Calculated properties

Calculations on Y3Zn11 (Immm) with DFT-r2SCAN yield a density of 6.71 g/cm³, an energy above competing phases of -1 meV/atom, a cohesive energy of 2.42 eV/atom and a states at Fermi level of 0.41 per eV per atom.

Calculations on Ag2PdCl4 (P4/mmm) with an independent-particle absorption spectrum (r²SCAN+rVV10, shifted to HSE06's gap) yield a birefringence at 589 nm of 0.249, a refractive index at 589 nm of 2.15 and a theoretical height of the onset of absorption above the band gap of 1.13 eV.

Calculations on tetragonal BaCN2 with DFT-HSE06 yield a theoretical band gap of 3.81 eV.

With DFT-HSE06, we obtain for La(CN2)F (Pmmm) an energy of formation of -1.69 eV per atom.

With Boltzmann equation in PET-MAD, on a structure that the potential relaxed and DFT didn't, we obtain for K2CuVS4 (Fddd) (temperature: 300) a share of the lattice thermal conductivity that is tunnelling between modes at 300 K by the Boltzmann equation in a learned potential of 31 %, a share of the heat-carrying phonons' scattering that is by four-phonon collisions at 300 K by the Boltzmann equation in a learned potential of 22 % and a free path beyond which half of the heat is carried at 300 K by the Boltzmann equation in a learned potential of 2.2 nm.

Calculations on trigonal Rb2GeF6 with DFT-HSE06 yield an energy of formation of -2.87 eV per atom.

Calculations on IrI2Cl (C2/m) with r²SCAN+rVV10 yield a mean width of the phonons, as a share of their frequency, in r2SCAN with dispersion forces at 300 K of 0.9 %, a ratio of the lattice thermal conductivity in r2SCAN with dispersion forces at 300 K in the best direction to that in the worst of 8.0, a free path beyond which half of the heat is carried at 300 K by the Boltzmann equation in r2SCAN of 48.8 nm, a mean lattice thermal conductivity with one isotope of each element at 300 K by the Boltzmann equation in r2SCAN of 5.25 W/(m K), a share of the heat-carrying phonons' scattering that is by four-phonon collisions at 300 K by the Boltzmann equation in r2SCAN of 6 % and a lattice thermal conductivity in r2SCAN with dispersion forces at 300 K in the best direction of 8.4 W/(m K).

Calculations on Li4ZnP2 (R-3m) with DFT-r2SCAN yield a net moment of 0.00 μB per atom.

Calculations on macedonite (PbTiO3) with DFT-PBEsol yield a volume of 12.7 Å³ per atom. Experimentally, it has a volume of 12.63 Å³/atom (diffraction).

Calculations on Li2Pd2Al (R-3m) with DFT-r2SCAN yield a volume of 13.8 Å³ per atom.

Calculations on PbHgO2 (R-3m) with DFT-r2SCAN yield a volume of 20.7 Å³ per atom.

Calculations on Mg7HgTa4O18 (P3) with r²SCAN+rVV10 yield a volume of 11.1 Å³ per atom.